Computed values

When trigonal Ga3BN3P (P3m1, No. 156) is calculated with HISS, the calculated band gap is 2.08 eV.
When rhombohedral BaSrPdZn (R3m, No. 160) is calculated with HSEsol, the calculated band gap is 0.00 eV.
When RbNaMg2Bi2 (P4mm) is calculated with SG4 (remark: doubtful: the gap is so narrow that the bands may be crossed or inverted), the calculated band gap is 0.13 eV.
When monoclinic In4N2PSb (Cm, No. 8) is calculated with r²SCAN+SOC, the calculated band gap is 0.00 eV.
We ran HSE on triclinic CuBiW2O8 (P1, No. 1) ((001) plane strained biaxially by +1%) and found that its calculated band gap is 2.33 eV. Experimentally, unstrained CuBiW2O8 (P1) has a band gap of 1.97 eV (powder, band-edge photoluminescence).
When orthorhombic Mg5SSe4 (Immm, No. 71) is calculated with GGA-PBEsol, the calculated band gap is 1.78 eV.
When orthorhombic CoNiVSi3 (I212121, No. 24) is calculated with AM05 (remark: doubtful: the gap is so narrow that the bands may be crossed or inverted), the calculated band gap is 0.06 eV.
When tetragonal Ba2ZnCd (P4/mmm, No. 123) is calculated with mBEEF, the calculated band gap is 0.00 eV.
When hexagonal BaSi2 (P6/mmm, No. 191) ((11-20) plane strained biaxially by -3%) is calculated with M06-SX, the calculated band gap is 0.00 eV. Measurements on unstrained BaSi2 (orthorhombic, BaSi2 type, Pnma) find a band gap of 1.3 eV (300 K, indirect; one of two listed values).
We ran HSE on SrRuNi (Imma) and found that its calculated band gap is 0.00 eV.
When rhombohedral Mg2SSe (R-3m, No. 166) ((0001) plane strained biaxially by +0.5%) is calculated with GLLB-SC, the calculated band gap is 4.24 eV.
When rhombohedral BeCdZn2Te4 (R3m, No. 160) is calculated with HSE, the calculated band gap is 2.03 eV.
When orthorhombic PbCd2S3 (Imm2, No. 44) (+4.5% strain along [001], no Poisson relaxation) is calculated with mBJ, the calculated band gap is 2.83 eV.
We ran HSE on InGaB2N4 (I-42m) (+1.6% uniaxial strain along [001], other dimensions held) and found that its calculated band gap is 3.12 eV.
We ran HISS+SOC on monoclinic Ti3S5Se (Cm, No. 8) (at the lattice parameters of Ge3S5Se) and found that its calculated band gap is 0.71 eV.
We ran HSE on monoclinic Cu2HgSnSe3Te (Cm, No. 8) ((010) plane strained biaxially by -1.5%) (remark: doubtful) and found that its calculated band gap is 0.33 eV.
We ran HSE on ScAlN2 (P4/mmm) (at 8 GPa) and found that its calculated band gap is 1.74 eV.
When Nb4C2SeSTe2 (Cm) is calculated with HSE03, the calculated band gap is 0.00 eV.
We ran TASK on orthorhombic Fe2CoNi (F222, No. 22) and found that its calculated band gap is 0.00 eV.
We ran HSE on rhombohedral Ba2AlBiO6 (R-3, No. 148) (at the lattice parameters of Ba2ScBiO6) and found that its calculated band gap is 0.61 eV.
When orthorhombic GeNb3C3Sn (Pmm2, No. 25) ((001) plane strained biaxially by +0.5%) is calculated with HSE12s, the calculated band gap is 0.00 eV.
We ran HSE on AlTaO4 (I41md) and found that its calculated band gap is 4.28 eV.
We ran HISS on rhombohedral Sr2GaAl (R3m, No. 160) and found that its calculated band gap is 0.00 eV.
When monoclinic InGaTe3 (P21/m, No. 11) is calculated with r²SCAN+rVV10, the calculated band gap is 0.43 eV.